r2SCAN meta-GGA gives a (110) film of TiVCoAl (approx. thickness 8 Å, Mg instead of the outermost Al) (remark: doubtful) a WF of 3.41 eV.

HSE06 hybrid DFT predicts that a Sn substitutional on Zn (SnZn) in MgZnO₂ in P3m1 (1 out of 9) has a calculated largest energy gap near the Fermi level of 2.064 eV and a calculated E_gap (HOMO-LUMO) of 2.064 eV. Experimentally, MgZnO2 (alloy, P63mc) has a band gap of 4.5 eV (film).

DFT (PBEsol) gives CaAg₂SnS₄ in I4̄2m an electron effective mass of 0.20 mₑ.

N12-SX gives a Zr substitutional on Cu (ZrCu) in BaCu₂O₂ in I4₁/amd (1 out of 12) (remark: doubtful: a hybrid seldom loses a moment, so this one has probably kept a false state from its start) a calculated largest energy gap near the Fermi level of 1.272 eV, a calculated E_gap (HOMO-LUMO) of 0.000 eV, a net μ_spin per cell of 0.000 Bohr magnetons and a largest local spin magnetic moment μ_spin of 0.118 Bohr magnetons.

SCAN predicts that IrPb in Cmcm has an electronic DOS in a window of about ±0.4 eV centered on the Fermi energy of 0.562 states/eV per atom.

DFT (PBEsol) predicts that Mn₂FePtNi₆Pd₂ in P1 has a cell volume per atom of 12.0 Å³ per atom.

DFT (PBEsol) predicts that a neutral Si vacancy defect (VSi) in Ti₃Ni₄Ge₂Si₂ in C2/m (33-atom supercell, referenced to the pure elements) has a formation enthalpy of 3.37 eV.

r2SCAN meta-GGA predicts that neutral antisite Sb on the P sublattice (SbP) (site 1 of 2) in In₆P₂As₃Sb in C2 (36-atom supercell, referenced to the pure elements) has a formation enthalpy of 0.41 eV.

HSE06 hybrid DFT gives a neutral Sr vacancy (next to 12 Sr) in Sr3Ca5 in R-3m (32-atom cell) an electronic DOS in a window of about ±0.4 eV centered on the Fermi energy of 0.947 states/eV per atom.

DFT (PBEsol) gives La₂Cr₂C₃ in C2/m an electronic DOS in a window of about ±0.4 eV centered on the Fermi energy of 0.656 states/eV per atom.

PBEsol+DMFT predicts that a CoAl₁₂(001) slab in Im3̄ (film thickness 3.7 Å) has a largest local d moment surviving at long times in the paramagnet of 0.119 Bohr magnetons, a maximum short-time (τ = 0) d-shell moment of 1.389 Bohr magnetons and a ratio of the quasiparticle effective mass to the band mass of 1.057.

r2SCAN meta-GGA predicts that a neutral P vacancy in Ca2Au2PSb in P3m1 (24-atom cell) (remark: doubtful) has an electronic DOS in a window of about ±0.4 eV centered on the Fermi energy of 0.166 states/eV per atom.

HSE06 hybrid DFT predicts that a Cu substitutional on Pt (CuPt) (site 1 of 4) in RuRh₄Pt₇ in P3̄m1 (x_Cu = 3.57%) has an electronic DOS in a window of about ±0.4 eV centered on the Fermi energy of 1.041 states/eV per atom.

r2SCAN meta-GGA predicts that the neutral Zn self-interstitial (Znᵢ) in SrZn₃Ga in I4mm (25-atom supercell) (remark: doubtful: the result may have an error that comes from the set-up or the analysis) has a maximum change in position of a host atom of 2.154 Å.

r2SCAN meta-GGA gives a C substitutional on N (CN) (site 3 of 4) in Zr₃Ti₅N₈ in R3̄m (x_C = 12.5%) an electronic DOS in a window of about ±0.4 eV centered on the Fermi energy of 0.361 states/eV per atom.

HSE06 hybrid DFT gives the (100) surface of CsGdTe4 in P4/nbm (13.5 Å film) a calculated electronic band gap of 1.41 eV.

DFT (PBEsol) predicts that the (100) surface of Cu2BSe3 in Cmc21 (5.5 Å film) has an electronic DOS in a window of about ±0.2 eV centered on the Fermi energy of 0.677 states/eV per atom.

TM predicts that a Cu substitutional on Al (CuAl) in gamma TiAl (1 out of 16) (remark: doubtful: it includes the strain energy of another functional's geometry) has a substitution energy of 0.82 eV.

HSE12 gives a neutral Bi vacancy defect (VBi) in BiGaO₃ in Cm (30-atom supercell) a calculated largest energy gap near the Fermi level of 2.745 eV, a calculated E_gap (HOMO-LUMO) of 1.335 eV, a net μ_spin per cell of 1 Bohr magnetons and a largest local spin magnetic moment μ_spin of 0.250 Bohr magnetons.

r²SCAN+rVV10 predicts that TaS₂ in R3̄m has an electronic DOS in a window of about ±0.4 eV centered on the Fermi energy of 0.460 states/eV per atom.

DFT-LDA predicts that a CrAs₂(010) slab in Cmc2₁ (film thickness 5.7 Å) (remark: doubtful) has a WF of 5.05 eV.

r²SCAN+D3(BJ) predicts that Sc₅Rh₄Sn in P4/mmm has an electronic DOS in a window of about ±0.2 eV centered on the Fermi energy of 0.325 states/eV per atom.

r2SCAN meta-GGA gives H3CuZnO3Cl in P21/m a largest local spin magnetic moment μ_spin of 0.698 Bohr magnetons.

DD-r²SCANH predicts that Y₂MnZrS₆ in R3 has a calculated largest energy gap near the Fermi level of 2.528 eV, a calculated E_gap (HOMO-LUMO) of 2.528 eV and a largest local spin magnetic moment μ_spin of 4.482 Bohr magnetons.

r²SCAN+SOC predicts that the (10-10) surface of Sc3Pd2Cu in P-3m1 (11.9 Å film) has an electronic DOS in a window of about ±0.2 eV centered on the Fermi energy of 0.704 states/eV per atom.

HSEsol predicts that thortveitite-type Sc₂Ge₂O₇ has a calculated lowest direct bandgap of 6.293 eV.

DFT (PBEsol) predicts that the (100) surface of AgSnBi in I4mm (8.4 Å film) has an average distance from each atom to its closest neighbor of 2.899 Å, a slab thickness between the outermost nuclei of 6.599 Å and a minimum atomic pair distance r_min of 2.779 Å.

r2SCAN meta-GGA predicts that GaAl₃As₂Sb₂ in Cm has a hole effective mass (harmonic mean over directions) of 0.189 mₑ, a VRH shear modulus G of 38.29 GPa, a polycrystalline Young's modulus (Hill) of 95.60 GPa, a Poisson's ratio (Voigt–Reuss–Hill average) of 0.248, an empirical-model Hv of 5.781 GPa and an aggregate compressional wave velocity V_P of 5.128 km/s.

rVV10 predicts that CeNiB₄ in I4/mmm has an electronic DOS in a window of about ±0.4 eV centered on the Fermi energy of 0.995 states/eV per atom.

HSEsol gives a BeCN₂(110) slab in I4̄2d (film thickness 13.6 Å) a calculated electronic band gap of 5.66 eV.

r²SCAN+D4 gives CdZn₄S₅ in Imm2 a cell volume per atom of 20.4 Å³ per atom.

HSE06 hybrid DFT gives Ti₂GeSi₃ in Pmm2 (remark: doubtful: it includes the strain energy of another functional's geometry) an E_f of -0.34 eV/atom.